{"compound": "rhombohedral Ba3Ca3Bi2SbH3", "space_group": "#155", "system": "external pressure of 2 GPa", "method": "r2SCAN", "average volume per atom [A^3/atom]": 27.6}
{"compound": "monoclinic ScAlCl6", "space_group": "#5", "method": "DD-r2SCANH+SOC", "calculated direct gap Eg,dir [eV]": 7.207}
{"compound": "tetragonal Sc3In2Sn", "space_group": "#123", "method": "PET-MAD-S 1.6 (machine-learned potential)", "average volume per atom [A^3/atom]": 22.2}
{"compound": "rhombohedral ordered CdS0.2Se0.8", "space_group": "#160", "method": "PBEsol", "compression modulus [GPa]": 54}
{"compound": "tetragonal ZrGeO4", "space_group": "#88", "system": "biaxially strained by +1.5% in the (001) plane", "method": "rigid-ion Morse (force field)", "remark": "without LO-TO splitting", "highest optical phonon frequency at Γ [cm^-1]": 870, "lab value": "unstrained ZrGeO4 (I41/a): highest zone-centre phonon 802 cm⁻¹ (powder, Raman spectroscopy)"}
{"compound": "rock salt ZrN", "system": "under +4.5% shear between [001] and [110]", "method": "PBEsol", "remark": "without LO-TO splitting", "highest optical phonon frequency at Γ [cm^-1]": 503}
{"compound": "tetragonal Al2GeS", "space_group": "#122", "system": "biaxially strained by -0.5% in the (110) plane", "method": "SG4", "average volume per atom [A^3/atom]": 21.4}
{"compound": "Nb2SnSSe5", "space_group": "P3m1", "method": "rVV10", "softest optical mode frequency at q = 0 (negative if unstable) [cm^-1]": 20.71}
{"compound": "tetragonal NaCu2AsTe4", "space_group": "#121", "method": "r2SCAN", "average volume per atom [A^3/atom]": 29.6}
{"compound": "tetragonal HfIr", "space_group": "#123", "system": "lattice parameters set to NbIr values", "method": "SevenNet-l3i5 (machine-learned potential)", "remark": "without LO-TO splitting", "highest optical phonon frequency at Γ [cm^-1]": 154}
{"compound": "K2Li2SeTe", "space_group": "P4mm", "system": "+2.4% uniaxial strain along [110]", "method": "HSE06", "remark": "without LO-TO splitting", "highest optical phonon frequency at Γ [cm^-1]": 344}
{"compound": "orthorhombic CaPtGe", "space_group": "#44", "system": "external pressure of 1.5 GPa", "method": "r2SCAN", "longest center-to-vertex distance in the Pt coordination polyhedron [Å]": 2.552, "volume change [%]": -1.550}
{"compound": "rhombohedral Ti3W2", "space_group": "#166", "method": "PBEsol", "density of states within about 0.2 eV of the Fermi energy [states/eV per atom]": 1.239}
{"compound": "rhombohedral H3OCl", "space_group": "#160", "method": "HSE06+D3", "lattice constant a [Å]": 4.827, "mass per unit volume [g/cm³]": 1.555, "mean nearest-neighbor separation [Å]": 1.193, "mean nearest-neighbour (NN) distance of chlorine for a coordination number of 3 [Å]": 1.922}
{"compound": "hexagonal Ba2Mg2Bi2O", "space_group": "#194", "method": "N12-SX", "calculated band-gap energy [eV]": 1.11}
{"compound": "orthorhombic La2AlSi", "space_group": "#38", "method": "PBEsol", "remark": "without LO-TO splitting", "highest optical phonon frequency at Γ [cm^-1]": 342}
{"compound": "orthorhombic Nb2N", "space_group": "#58", "method": "optB88-vdW", "remark": "doubtful: it includes the strain energy of another functional's geometry", "formation energy [eV/atom]": -0.98, "lab value": "Nb2N (phase not stated): formation enthalpy -61.1 kcal/mol (298 K)"}
{"compound": "InGaTe", "space_group": "P3m1", "system": "+2% uniaxial strain along [0001], other dimensions held", "method": "HISS+SOC", "calculated band-gap energy [eV]": 0.00}
{"compound": "monoclinic YAgSe2", "space_group": "#10", "method": "r2SCAN", "lattice constant a [Å]": 6.954, "b [Å]": 4.190, "lattice parameter c [Å]": 7.232, "mass per unit volume [g/cm³]": 5.591, "mean nearest-neighbor separation [Å]": 2.697, "cell angle beta (conventional cell) [deg]": 90.71, "lab value": "YAgSe2 (orthorhombic, AgErSe2 type, P212121): density 5.79 g/cm³ (X-ray density)"}
{"compound": "monoclinic NbW2S4Te2", "space_group": "#8", "system": "external pressure of 3 GPa", "method": "HSE06+D3(BJ)", "average volume per atom [A^3/atom]": 18.3}
{"compound": "Ti3Mo2Ge3C8", "space_group": "P3m1", "system": "on the lattice of Ti3Mo2Si3C8", "method": "PBEsol", "calculated band-gap energy [eV]": 0.00}
{"compound": "tetragonal PbTiO3", "space_group": "#99", "system": "-1.2% uniaxial deformation along [100]", "method": "r2SCAN", "average volume per atom [A^3/atom]": 13.2, "lab value": "unstrained PbTiO3 (P4mm): volume 12.66 Å³/atom (90 K, diffraction)"}
{"compound": "wolframite-type GaTaO4", "space_group": "#13", "method": "PBEsol", "static dielectric constant ε0": 22.5}
{"compound": "tetragonal CuBiS2", "space_group": "#122", "method": "PET-OMAD-S+D3(BJ) (machine-learned potential)", "average volume per atom [A^3/atom]": 22.7, "lab value": "CuBiS2 (Pnma): volume 21.81 Å³/atom (diffraction)"}
{"compound": "W2P3", "space_group": "P-6m2", "method": "vdW-DF", "remark": "without LO-TO splitting", "highest optical phonon frequency at Γ [cm^-1]": 513}
{"compound": "monoclinic YSeO3F", "space_group": "#11", "system": "+0.75% uniaxial deformation along [100]", "method": "r2SCAN", "E_strained − E_unstrained [meV atom⁻¹]": 0.422, "longitudinal stress in uniaxial tension (+) or compression (−) [GPa]": 1.085}
{"compound": "trigonal CoAu2AgIn", "space_group": "#156", "method": "PBEsol", "compression modulus [GPa]": 120}
{"compound": "monoclinic TiSe3", "space_group": "#11", "method": "r2SCAN", "remark": "doubtful: it includes the strain energy of another functional's geometry", "formation energy [eV/atom]": -0.95}
{"compound": "monoclinic Sn3ZnO4", "space_group": "#6", "method": "PBEsol", "formation energy [eV/atom]": -1.22}
{"compound": "monoclinic K2CaCl4", "space_group": "#12", "method": "HSEsol", "calculated direct gap Eg,dir [eV]": 6.333}
{"compound": "InS", "space_group": "R-3m", "system": "+4.5% shear strain between [11-20] and [0001]", "method": "rVV10", "softest optical mode frequency at q = 0 (negative if unstable) [cm^-1]": 43.54}
{"compound": "AgGaGeSe4", "space_group": "I-4", "method": "PBEsol", "formation energy [eV/atom]": -0.35}